DFT results

crystal, space group, system, method, remark, result, lab value
W2MoS6, Cm, +1.2% biaxial strain in the (001) plane, CHGNet 0.3.0+D3(BJ) (machine-learned potential), -, E_strain 1.413 meV/atom; ⟨σ_∥⟩ (tension positive) 1.090 GPa, -
SnSrNa2O4, P-6m2, -, DFT-PBE, -, mean atomic volume 16.5 A^3/atom, -
Cd2SSe, I212121, "+2% biaxial strain in the (001) plane, other dimensions held", DFT-PBEsol, -, hole effective mass (harmonic mean over directions) 0.190 m0; E_strain 6.620 meV/atom; ⟨σ_∥⟩ (tension positive) 2.191 GPa, -
cubic potassium chlorostannate, Fm-3m, -, DFT-PBE, -, mean atomic volume 29.8 A^3/atom, volume 27.64 Å³/atom (diffraction)
Cu2SrO2, I4_1/amd, +1% (001) biaxial strain, DFT-PBEsol, -, calculated E_g 1.70 eV, unstrained Cu2SrO2 (I41/amd): band gap 3.3 eV
Co3MgO4, Amm2, -, PET-OMat-S (machine-learned potential), not the ground state, bulk modulus K 114 GPa, -
strontiofluorite (strontium difluoride), -, +0.8% (110) biaxial strain, PBE+D3(BJ), -, calculated direct band gap 6.967 eV, -
lanthanum pyrosilicate (La2Si2O7), P2_1/m, +1.5% (001) biaxial strain, DFT-PBEsol, -, calculated direct band gap 4.888 eV, -
GeSi5N8, Pm, -1.2% biaxial strain in the (001) plane, GFN1-xTB (tight binding), -, mean atomic volume 11.4 A^3/atom, -
NbCrPbSrO6, F-43m, -, DFT-PBE, -, mean atomic volume 12.6 A^3/atom, -
Ca2TiMnO6, P4/mmm, -, PET-OMat-S (machine-learned potential), not the ground state, bulk modulus K 156 GPa, -
Al4Sb3As, Amm2, -0.8% biaxial strain in the (001) plane, DFT-PBE, without LO-TO splitting, highest Γ-point phonon frequency 345 cm⁻¹, -
Sn5MgO6, Cm, uniaxial [010] strain of +2.4%, DFT (r2SCAN), -, hole effective mass (harmonic mean over directions) 0.920 m0; E_strain 5.447 meV/atom; axial stress under uniaxial loading (tensile positive) 4.326 GPa, -
CrSr2GeO6, Fm-3m, -, r2SCAN+rVV10, doubtful: it includes the strain energy of another functional's geometry, heat of formation -2.64 eV atom⁻¹, -
MoTiW2Se8, Pmm2, +2% (010) biaxial strain, r2SCAN+D3(BJ), -, density of electronic states g(E) within roughly 0.4 eV on either side of the Fermi level 0.251 states/eV per atom; E_strain 10.48 meV/atom; ⟨σ_∥⟩ (tension positive) 4.065 GPa, -
iron(III) phosphate (FePO4), Cmcm, -, DFT (r2SCAN), -, heat of formation -2.13 eV atom⁻¹, FePO4 (phase not stated): formation enthalpy -299.6 kcal/mol (298 K)